DFT-r2SCAN predicts that FeV4S8 [F-43m] has a ΔE_f of -1.06 eV/atom.
DFT-r2SCAN predicts that Hf2Re4Si5 [Ibam] has a ΔE_f of -0.50 eV/atom.
r2SCAN+rVV10 predicts that YTe [P6_3/mmc] has a ΔE_f of -1.56 eV/atom.
DFT-HSE06 gives CuGaSi2As4 [Pc] a ΔE_f of -0.20 eV/atom.
DFT-r2SCAN gives Pd5GaAs [P4/mmm] a ΔE_f of -0.51 eV/atom.
DFT-r2SCAN gives Hf3Ta7C6 [R-3m] a ΔE_f of -0.78 eV/atom.
DFT-r2SCAN predicts that WRu2 [Cmcm] has a ΔE_f of 0.06 eV/atom.
r2SCAN+U predicts that NbMoO4 [P-42_1m] has a ΔE_f of -2.59 eV/atom.
DFT-r2SCAN gives Ba2Se7O16 [P1] a ΔE_f of -1.23 eV/atom.
DFT-r2SCAN predicts that LiAu2 [R-3m] has a ΔE_f of -0.33 eV/atom.
r2SCAN+rVV10 gives Sc3S4 [C2/m] a ΔE_f of -2.24 eV/atom.
r2SCAN+rVV10 gives Ba4AgHgSiSb [P4/mmm] a ΔE_f of -0.67 eV/atom.
DFT-r2SCAN gives L21 Ru2TiSn a ΔE_f of -0.65 eV/atom.
DFT-r2SCAN gives Sr2EuMgSi2O8 [P-3] a ΔE_f of -3.23 eV/atom.
DFT-r2SCAN predicts that TiTa3CoOs3Sb4 [R3m] has a ΔE_f of -0.39 eV/atom.
DFT-r2SCAN gives Lu2Sc2SiBiTe2 [C2/m] a ΔE_f of -1.13 eV/atom.
DFT-r2SCAN gives ScHfZrN3 [P3m1] a ΔE_f of -2.04 eV/atom.
HSEsol predicts that NaCaBr5 [Pnma] has a ΔE_f of -1.42 eV/atom.
r2SCAN+rVV10 gives Ca2BiMnSe4 [P4/mmm] a ΔE_f of -1.34 eV/atom.
DFT-r2SCAN gives HfGa [P4/mmm] a ΔE_f of -0.44 eV/atom.
r2SCAN+rVV10 predicts that CaCdSi [F-43m] has a ΔE_f of -0.36 eV/atom.
r2SCAN+rVV10 predicts that Tl2HgS4 [I-42d] has a ΔE_f of -0.19 eV/atom.
DFT-PBEsol gives Rh2Ir [R-3m] a ΔE_f of 0.01 eV/atom.
DFT-HSE06 predicts that SrLaYSe4 [I212121] has a ΔE_f of -2.20 eV/atom.
DFT-r2SCAN gives BaPdSi3 [I4mm] a ΔE_f of -0.50 eV/atom.
r2SCAN+rVV10 predicts that ZnGaAsS [R3m] has a ΔE_f of -0.67 eV/atom.
DFT-r2SCAN predicts that Ca3Be3Te2O12 [Ia-3d] has a ΔE_f of -2.44 eV/atom.
r2SCAN+rVV10 predicts that BaCu2GeTe4 [P3121] has a ΔE_f of -0.58 eV/atom.
DFT-PBEsol predicts that ScMnCo4Al2 [P4/mmm] has a ΔE_f of -0.41 eV/atom.
As measured, SnS (Pnma) has a formation enthalpy of -100 kJ/mol. HSE06+D3 gives SnS [Pnma] a ΔE_f of -0.53 eV/atom.
DFT-r2SCAN gives Cu4Be10AuGa5S20 [I-4] a ΔE_f of -0.92 eV/atom.
DFT-r2SCAN gives YAlGe [P6_3/mmc] a ΔE_f of -0.66 eV/atom.